First-principles data

formula  symmetry  system  theory  remark  result  observed
alpha-MoSi2  I4/mmm  -  OFR2  -  c33 526 GPa; c44 206 GPa; c66 201 GPa  C33 = 514 GPa (C11b, single crystal, 0 K values), C44 = 204.2 GPa, C66 = 193.6 GPa
bertrandite (Be₄Si₂O₇(OH)₂)  -  -  PBE+D3  -  lattice parameter a 8.699 Å; unit-cell parameter b 15.146 Å; cell length c 4.569 Å  a = 8.713, b = 15.268, c = 4.568 Å (diffraction, on the paper's own axes)
orthorhombic LuFeO₃  Pnma  -  PBE+D3  -  volume per atom 10.9 Å^3/atom  volume = 10.94 Å³/atom (diffraction)
SnP₂S₆  R3  -  r²SCAN0  -  lattice parameter a 6.029 Å; cell length c 20.339 Å  a = 5.999, c = 19.424 Å (layered rhombohedral R3, hexagonal setting)
magnetite (ferroferric oxide)  -  -  DFT (PBEsol)  -  E_form -1.27 eV/atom  formation enthalpy = -1118 kJ/mol (magnetite, 298 K)
alpha-tungsten  -  r²SCAN-relaxed geometry  RPA  -  incompressibility 329 GPa  bulk modulus = 300 GPa (bcc, single crystal, 298 K, derived from measured single-crystal elastic constants)
K2WO4  C2/m  -  revTPSS  -  volume per atom 18.9 Å^3/atom  volume = 18.36 Å³/atom (diffraction)
spinel-type potassium tetracyanomercurate  -  -  vdW-DF-cx  -  E_form 0.04 eV/atom  formation enthalpy = -32.2 kJ/mol, or -0.0303 eV/atom
K₂Mo₂O₇ (potassium dimolybdate)  P1̄  -  PBE0  -  computed lowest direct bandgap 5.83 eV  -
Mn₄Nb₂O₉  P3̄c1  -  HSEsol  -  lattice parameter a 5.261 Å; cell length c 14.173 Å  a = 5.324, c = 14.322 Å (powder, 295 K, X-ray diffraction)
ZrGeO₄ (zirconium germanate)  I4₁/a  -  r²SCAN+D4  -  lattice parameter a 4.864 Å; cell length c 10.564 Å  a = 4.87, c = 10.57 Å (scheelite type)
DyFeO₃ orthoferrite  -  -  revPBE+D3  4f levels left out  computed lowest direct bandgap 0.63 eV  DyFeO3 (Pnma): band gap = 2.1 eV (nanostructure)